GaAl2BSb4 (P3m1) | r2SCAN | volume 26.5 Å³ per atom
magnesium metasilicate post-perovskite (Cmcm), uniaxially strained by -1% along [010] | WC | volume 8.2 Å³ per atom [lab value: unstrained MgSiO3 (Pbca): volume = 10.40 Å³/atom (diffraction)]
SrH2PbO2BrCl (Cm) | PET-OMat-S (machine-learned potential) | volume 19.6 Å³ per atom
Y6Al2C (Fm-3m) | SevenNet-l3i5 (machine-learned potential) | volume 25.3 Å³ per atom
In3Al2As5 (R3m) | HSE06 | volume 26.2 Å³ per atom
ZrNi2P2 (I4/mmm), biaxially strained by +1% in the (100) plane | HSE06 | volume 12.9 Å³ per atom
Y2ZnAl3 (P6_3/mmc) | PBEsol | volume 19.4 Å³ per atom
Ca2Li2HfSe5 (C2/m) | r2SCAN | volume 22.7 Å³ per atom